* ZrSnS4, sheet, +2.4% uniaxial strain in its plane, at right angles to a shortest lattice vector: DFT (PBEsol) lowest ω<sub>opt</sub>(Γ) (< 0 if imaginary) 26.71 cm-1
* Ti2ZrO6 (Immm): DFT (PBE) atomic volume 10.0 Å3/atom
* CoPtCu (#156), biaxially strained by +4.5% in the (0001) plane: DFT (PBE) net magnetization 0.67 μB/atom
* GaAlNP (#156): LAK (remark: doubtful: it includes the strain energy of another functional's geometry) E<sub>f</sub> -0.53 eV/atom
* HfVS<sub>4</sub>, 2D form: DFT (PBEsol) electron work function 5.76 eV
* MgZn3O4 (Amm2): r2SCAN meta-GGA hole effective mass (harmonic mean over directions) 0.739 m0
* ordered Sn<sub>0.125</sub>Ge<sub>0.125</sub>Si<sub>0.75</sub> (#111), under uniaxial strain of +1.5% in the [110] direction: PW91 atomic volume 22.7 Å3/atom
* Zr<sub>3</sub>CN<sub>2</sub> (#164): DFT-LDA (remark: doubtful: it includes the strain energy of another functional's geometry) relative energy vs. the C2/m ordering with 44% heteroatomic pairs 8.881 meV/atom
* magnesium germanium nitride (MgGeN<sub>2</sub>) (#160): PW91 (remark: without LO-TO splitting) highest-frequency Γ mode without LO–TO splitting 776 cm-1
* MgGe<sub>2</sub>TiO<sub>5</sub> (#156), at 0.5 GPa: rVV10 a 3.130 Å, unit-cell parameter c 14.96 Å, volumetric mass density 3.890 g cm⁻³, mean nearest-neighbour distance 1.991 Å, average distance from the Ti site to its 6 nearest neighbors 2.029 Å
* MnCo (#166), under uniaxial strain of -1% in the [11-20] direction: MEAM (force field) elastic strain energy 0.659 meV/atom, uniaxial normal stress (compression negative) -1.861 GPa
* Hf2N2S (Immm): DFT (PBE) E − E(P63/mmc) 51.43 meV/atom
* Ca<sub>3</sub>NF<sub>3</sub> (#221): DFT (PBE) hole effective mass (harmonic mean over directions) 0.683 m0
* FePb<sub>2</sub>TaO<sub>6</sub> (#225): r2SCAN meta-GGA theoretical band gap 1.27 eV
* CuZn4O5 (I-4m2): DFT (PBEsol) net magnetization 0.10 μB/atom
* BaTiV<sub>2</sub>O<sub>8</sub> (#119): r2SCAN meta-GGA (remark: doubtful: it includes the strain energy of another functional's geometry) E<sub>f</sub> -2.59 eV/atom
* K<sub>2</sub>NiO<sub>2</sub> (#139): r2SCAN meta-GGA theoretical band gap 1.55 eV
* PtIr<sub>3</sub>GeSi<sub>3</sub> (#6), under uniaxial strain of +2.4% in the [010] direction: DFT (PBEsol) a 5.465 Å, cell parameter along the b axis 3.536 Å, unit-cell parameter c 6.102 Å, volumetric mass density 13.07 g cm⁻³, mean nearest-neighbour distance 2.419 Å, shortest bond length from Si to its first coordination sphere 2.392 Å
* defect chalcopyrite HgGa2Se4 (I-4): DFT (PBE) C33 47.89 GPa, C44 25.75 GPa, polycrystalline Poisson's ratio ν (Hill average) 0.254, aggregate compressional wave velocity V<sub>P</sub> 3.114 km/s, transverse sound velocity v<sub>t</sub> of the polycrystalline aggregate 1.787 km/s, Debye temperature (elastic) 196.7 K
* Rb<sub>2</sub>HgF<sub>4</sub> (#139), at 2 GPa: r2SCAN meta-GGA atomic volume 19.8 Å3/atom
* ordered Mg<sub>0.5</sub>Zn<sub>0.5</sub>O (#115): GW (G₀W₀@PBE) theoretical lowest direct bandgap 3.496 eV [experiment: Mg0.5Zn0.5O (alloy, P63mc): band gap 4.5 eV (film)]
* PtPdNi<sub>2</sub>Si<sub>4</sub> (#6), biaxially strained by +1.6% in the (010) plane: DFT (PBEsol) (remark: doubtful) elastic strain energy 4.016 meV/atom
* InFeF<sub>6</sub> (#102): PBE+U a 5.076 Å, unit-cell parameter c 9.239 Å
* CaZnCl<sub>4</sub>, 2D form: rSCAN theoretical lowest direct bandgap 5.013 eV
* LiBaAs (#187), biaxially strained by -2.4% in the (0001) plane: r2SCAN meta-GGA (remark: without LO-TO splitting) highest-frequency Γ mode without LO–TO splitting 360 cm-1
* CsCu2Cl3 (Cmcm): DFT (PBE) theoretical band gap 1.93 eV [experiment: CsCu2Cl3 (Cmcm): optical gap 4.33 eV (film, 90 K, optical absorption)]
* Cd2Zn2TeSe3 (Fmm2): DFT-LDA lowest ω<sub>opt</sub>(Γ) (< 0 if imaginary) 50.39 cm-1
* C15 CaIr<sub>2</sub>: SCAN electronic DOS in a window of about ±0.2 eV centered on the Fermi energy 1.014 states/eV per atom
* Zr5VC4 (P-3m1): DFT (PBEsol) volumetric mass density 6.325 g cm⁻³, mean nearest-neighbour distance 2.218 Å, a 3.246 Å, unit-cell parameter c 15.97 Å, average first-shell bond length around the Zr site 2.256 Å
* CoPd<sub>3</sub>Cu<sub>2</sub>Sn<sub>6</sub> (#164): MACE-MPA-0 (machine-learned potential) Hill shear modulus 27.40 GPa, modulus of elasticity (Hill average) 74.53 GPa, C11 113.4 GPa, C12 84.09 GPa, C13 64.02 GPa, C33 148.6 GPa
* Co<sub>3</sub>Ni<sub>3</sub>P<sub>2</sub>As<sub>4</sub> (#8), biaxially strained by -0.8% in the (010) plane: DFT (PBEsol) a 18.20 Å, cell parameter along the b axis 3.415 Å, unit-cell parameter c 4.935 Å, volumetric mass density 7.735 g cm⁻³, mean nearest-neighbour distance 2.235 Å, shortest bond length from As to its first coordination sphere 2.249 Å
* zirconium silicate (ZrSiO<sub>4</sub>) (#216), biaxially strained by -1.5% in the (110) plane: AM05 (remark: without LO-TO splitting) highest-frequency Γ mode without LO–TO splitting 1062 cm-1 [experiment: unstrained ZrSiO4 (zircon, tetragonal, I41/amd): highest zone-centre phonon 1008 cm⁻¹ (Raman spectroscopy)]